{"compound": "magnesium tetraboride(001) surface", "space_group": "No. 62", "system": "film thickness 14.8 Å", "method": "optB86b-vdW", "E_vac − EF [eV]": 3.87}
{"compound": "ordered ZnSe₀.₄Te₀.₆(100) surface", "space_group": "No. 44", "system": "film thickness 4.2 Å", "method": "SevenNet-l3i5 (machine-learned potential)", "surface formation energy [J/m^2]": 0.19}
{"compound": "Ca₂IrZn₆", "space_group": "No. 164", "method": "PET-OMat-S (machine-learned potential)", "remark": "without LO-TO splitting", "highest optical phonon frequency at Γ [cm⁻¹]": 218}
{"compound": "Mg₂Y", "space_group": "No. 141", "method": "HSE06", "remark": "doubtful: it includes the strain energy of another functional's geometry", "heat of formation [eV per atom]": -0.06, "experimental value": "Mg2Y (P63/mmc): formation enthalpy = -36.01 kJ/mol (calorimetry)"}
{"compound": "NiCuTe", "space_group": "P4/nmm", "system": "(001) surface, 17.3 Å film", "method": "SCAN+rVV10", "electronic DOS in a window of about ±0.2 eV centered on the Fermi energy [states/eV per atom]": 0.526}
{"compound": "MgTiAuAg", "space_group": "No. 216", "method": "GAM", "remark": "doubtful: it includes the strain energy of another functional's geometry", "heat of formation [eV per atom]": -0.02}
{"compound": "BaAuGa₂", "system": "slab cut parallel to the (001) plane, slab thickness of about 14 Å, indexed in the ordered cell, Ga atoms nearest the surface replaced with Cd", "method": "HSE06", "E_vac − EF [eV]": 3.40}
{"compound": "CaZnO2", "space_group": "Pnma", "system": "(001) surface, 10.7 Å film", "method": "HISS", "electron affinity [eV]": 3.31}
{"compound": "ZnAg2SiS4", "space_group": "Fmm2", "method": "mBJ", "median ħω of optical transitions [eV]": 7.314}
{"compound": "RbMnVBr₆(112̄0) surface", "space_group": "No. 149", "system": "film thickness 6.7 Å", "method": "r2SCAN", "electron affinity [eV]": 5.27}
{"compound": "YRh₂Ga₂", "space_group": "No. 67", "method": "HSE06", "electronic DOS in a window of about ±0.4 eV centered on the Fermi energy [states/eV per atom]": 0.393}
{"compound": "Pd₅BiSe₂", "system": "In at the Bi position in a sheet, substituted fraction x = 1/4", "method": "r2SCAN+SOC", "E_vac − EF [eV]": 4.95}
{"compound": "KCaBiI₆", "space_group": "No. 149", "method": "r2SCAN", "remark": "doubtful", "harmonic mean of the directional hole effective masses [m_0]": 2.253}
{"compound": "Ir₄BiSb₃Se₄", "space_group": "No. 146", "method": "PET-MAD-S 1.6 (machine-learned potential)", "heat of formation [eV per atom]": -0.48}
{"compound": "La₂Co₃RhPt₆", "space_group": "No. 12", "method": "r2SCAN", "remark": "not the ground state", "mean Rh–neighbor distance (8 nearest neighbors) [Å]": 2.649, "mean Co–neighbor distance (8 nearest neighbors) [Å]": 2.609}
{"compound": "K₂SnBr₄", "space_group": "No. 12", "method": "GW (G₀W₀@r2SCAN)", "computed Eg [eV]": 3.96}
{"compound": "Ba3Cr2S6", "space_group": "R-3c", "system": "La substituting for Ba, 1 in 12", "method": "r2SCAN+rVV10", "remark": "not the ground state", "net spin magnetization integrated over the cell [μB]": 25, "largest on-site spin moment [μB]": 3.553}
{"compound": "Cr3Si-type Nb₃Si", "system": "As at the Si position, substituted fraction x = 1/8", "method": "HSE06", "ΔE_sub [eV]": -0.25}
{"compound": "CoVS₃(100) surface", "space_group": "No. 11", "system": "film thickness 5.8 Å", "method": "r2SCAN", "electronic DOS in a window of about ±0.2 eV centered on the Fermi energy [states/eV per atom]": 0.871}
{"compound": "Sc5Cu4Al", "system": "(101) film, about 13 Å thick ({510} on the underlying cubic axes), with Au for the outermost Cu", "method": "PBEsol", "computed Eg [eV]": 0.00}
{"compound": "V4SiSb2", "space_group": "I4/mcm", "system": "(101) surface, 4.2 Å film", "method": "PBEsol+DMFT", "maximum PM-phase persistent d-shell moment [μB]": 0.647, "largest instantaneous d-electron local moment [μB]": 2.028, "quasiparticle mass enhancement": 1.418}
{"compound": "Fe₂ZrO₅", "space_group": "No. 63", "system": "neutral Zr-on-Fe antisite, pure-element reservoirs, 48-atom supercell", "method": "r2SCAN", "remark": "doubtful", "defect formation energy [eV]": -5.57}
{"compound": "Cu5GaAl2", "space_group": "I4/mmm", "system": "(100) surface, 10.5 Å film", "method": "HSE06", "computed Eg [eV]": 0.00}
{"compound": "Mo₃Pt₂Cu₃", "space_group": "No. 115", "system": "Ga at the Pt position (next to 8 Cu and 4 Mo), substituted fraction x = 1/8", "method": "r2SCAN+SOC", "remark": "doubtful: it includes the strain energy of another functional's geometry", "ΔE_sub [eV]": 0.69}
{"compound": "KSnF3", "space_group": "R-3", "system": "(10-11) surface, 21.4 Å film", "method": "HSE06", "computed Eg [eV]": 4.69}
{"compound": "Mg₂SbAsSe₆", "space_group": "No. 146", "method": "r2SCAN+D3(BJ)", "remark": "doubtful", "harmonic mean of the directional hole effective masses [m_0]": 0.946}
{"compound": "Nb5B2As", "space_group": "Fmmm", "system": "neutral B interstitial, 32-atom cell, from the pure elements", "method": "HSE06", "remark": "doubtful: it includes the strain energy of another functional's geometry", "defect formation energy [eV]": 2.41}
{"compound": "In₄Ga₃P₆As", "space_group": "No. 44", "system": "S at the P position (site 6 of 6), substituted fraction x = 1/12", "method": "r2SCAN", "a-axis lattice constant [Å]": 4.108, "unit-cell parameter b [Å]": 4.057, "lattice parameter c [Å]": 40.15, "mean dopant–neighbour distance over the 4 closest atoms [Å]": 2.545, "ΔV_atom/V_atom [%]": 0.889}
{"compound": "ordered Ge₀.₇₅Si₀.₂₅", "space_group": "No. 160", "method": "HSE06", "computed largest eigenvalue gap in the neighborhood of the Fermi level [eV]": 1.040, "computed energy gap between occupied and unoccupied states [eV]": 1.040}
{"compound": "LiCaAs", "system": "slab cut parallel to the (001) plane, approx. thickness 8 Å, Sr instead of the outermost Ca", "method": "PBEsol", "average nearest-neighbour interatomic distance [Å]": 2.662, "thickness d from the bottommost to the topmost atom [Å]": 7.105, "first-neighbor distance from a substitutional site to the film's host atoms [Å]": 2.901}
{"compound": "SrMg₅Te₂Se₄", "space_group": "No. 5", "method": "PET-OMAD-S+D3(BJ) (machine-learned potential)", "volume per atom [Å^3/atom]": 22.6}
{"compound": "Au₄InSn₂", "space_group": "No. 55", "system": "Zn at the In position, substituted fraction x = 1/4", "method": "PBEsol", "remark": "doubtful", "electronic DOS in a window of about ±0.4 eV centered on the Fermi energy [states/eV per atom]": 0.322}